Relaxed structures from a DFT study of wurtzite CdS (P63mc) with Cl on 6.25% of the S sites (1.2×10²¹ cm⁻³); periodic array of neutral dopants, at the undoped r2SCAN+rVV10 lattice

They can include metastable forms, forms that only their symmetry keeps from distorting, and reference structures, such as a clean host or a free molecule. Many lattices were held, and may come from another functional.

A doped cell (Cd16S15Cl), relaxed in r2SCAN on the undoped crystal's lattice:
{"group": "P3m1", "cell": {"a": 8.287, "c": 13.472}, "sites": [["Cd", "1a", 0, 0, 0.2521], ["Cd", "1a", 0, 0, 0.7452], ["Cd", "1c", "2/3", "1/3", 0.0184], ["Cd", "1c", "2/3", "1/3", 0.4981], ["Cd", "3d", 0.0012, 0.5006, 0.2512], ["Cd", "3d", 0.0216, 0.5108, 0.7463], ["Cd", "3d", 0.1652, 0.3304, 0.0022], ["Cd", "3d", 0.1668, 0.3336, 0.4987], ["Cl", "1c", "2/3", "1/3", 0.8146], ["S", "1a", 0, 0, 0.0641], ["S", "1a", 0, 0, 0.559], ["S", "1c", "2/3", "1/3", 0.3103], ["S", "3d", 0.0033, 0.5016, 0.0619], ["S", "3d", 0.1644, 0.3288, 0.8137], ["S", "3d", 0.1668, 0.3335, 0.3114], ["S", "3d", 0.5004, 0.0009, 0.5612]]}
